Computed values

At the DFT (PBEsol) level, NaAgO (F4̄3m) shows an atomic volume of 14.6 Å3/atom. Experiment gives NaAgO (I-4m2) a volume of 17.37 Å³/atom (diffraction).

According to AM05, PbZnTe₂ (I4/mcm) (at 1 GPa) has an atomic volume of 27.3 Å3/atom.

At the DFT (PBEsol) level, CdZnS₂ (P4̄m2) shows an atomic volume of 21.8 Å3/atom.

At the PBE+D3(BJ) level, SnMoS4 (P-6m2) shows an atomic volume of 19.4 Å3/atom.

According to DFT (PBE), low cristobalite (SiO₂) (-1% uniaxial strain along [001]) has an atomic volume of 15.2 Å3/atom. Measurements on unstrained SiO2 (P41212) find a volume of 14.11 Å³/atom (10 K, diffraction).

At the r2SCAN meta-GGA level, W₃MoGeSi₇ (Cm) shows an atomic volume of 13.6 Å3/atom.

At the rVV10 level, clausthalite (PbSe) shows an atomic volume of 29.9 Å3/atom. Measurements on PbSe (Fm-3m) find a volume of 28.67 Å³/atom (298 K, diffraction).

According to PBE+D3(BJ), RbNaHI (P4mm) (-1% uniaxial strain along [001]) has an atomic volume of 32.6 Å3/atom.